revPBE predicts that Ge5Si in P3m1, no. 156 has a calculated widest gap near the Fermi level of 0.507 eV and a calculated gap between filled and empty levels of 0.507 eV. SevenNet-0 (machine-learned potential) predicts that SnSiO4 in Pmmm, no. 47 has a volume of 10 Å³ per atom. In the lab, bulk Sb2S3 (Pnma) shows a smallest direct gap of 1.72 eV (single crystal, optical absorption). HSE06@PBE gives a two-dimensional structure of Sb2S3 (antimony(III) sulfide) in C2/m, no. 12 (layer number N = 1) a calculated smallest direct gap of 1.943 eV. PBE+D3(BJ) predicts that Sn(Ga) (next to 1 Ga and 3 S) in Ga3InSe3S in P3m1, no. 156 (sublattice concentration 1/12) has a calculated widest gap near the Fermi level of 0.387 eV and a calculated gap between filled and empty levels of 0.000 eV. DFT-r2SCAN predicts that Ge(Sb) (site 3 of 5) in AlGa4Sb5 in Cm, no. 8 (sublattice concentration 1/15) (remark: doubtful: it includes the strain energy of another functional's geometry) has a substitution energy of 0.6 eV. DFT-PBEsol gives the (11-20) surface of FeCo in R-3m, no. 166 (d_slab = 5.0 Å) a net magnetic moment of 2.2 μB per atom. DFT-PBEsol gives NiCo2Fe in P4/mmm, no. 123 an elastic constant C33 of 299.9 GPa, an elastic constant C44 of 170.9 GPa and a largest spin moment on one atom of 2.583 μB. DFT-PBE gives a neutral Si vacancy (site 2 of 2) in HfZrSi2O8 in I-4m2 (36-atom cell) a mean outward shift of the defect site's first shell of neighbours of 0.071 Å and a largest shift of a host atom of 0.097 Å. DFT-r2SCAN predicts that Vac(C) (q = 0) in Zr2CSn MAX phase (32-atom supercell, referenced to the pure elements) has a formation energy of 3.4 eV. DFT-r2SCAN gives Si(Ir) in IrZr2 in I4/mcm, no. 140 (sublattice concentration 1/8) a density of states within about 0.4 eV of the Fermi level of 1.079 states/eV per atom. GFN1-xTB (tight binding) gives Si4SnGe3 in P-43m a highest zone-centre vibration of the computed cell of 343.8 cm⁻¹ and an energy of mixing from SiGe and SiSn in the F-43m structure of -83.08 meV/atom. rev-vdW-DF2 predicts that the (100) surface of TiSi2-type titanium digermanide (d_slab = 3.7 Å) has a work function of 4.1 eV. DFT-r2SCAN gives Si7Ge in R3, no. 146 a density of states within about 0.4 eV of the Fermi level of 0.080 states/eV per atom and an energy of mixing from Si and Ge in the Ia-3 structure of 6.155 meV/atom. As measured, HfTiO4 (orthorhombic alpha-PbO2 type, disordered, Pbcn) has a formation enthalpy of -2034 kJ/mol (powder, 298 K, oxide-melt solution calorimetry with tabulated oxide enthalpies). DFT-r2SCAN predicts that HfTiO4 (hafnium titanate) in Pc, no. 7 (remark: doubtful: it includes the strain energy of another functional's geometry) has a formation energy of -3.5 eV per atom. PBE+D4 predicts that CuAl in P21/m, no. 11 has a density of states within about 0.2 eV of the Fermi level of 0.207 states/eV per atom. Experiment gives Al2CaSi2 (P-3m1) a volume of 21.11 Å³/atom (diffraction). DFT-PBE gives Al2CaSi2 in P-3m1, no. 164 a volume of 21 Å³ per atom.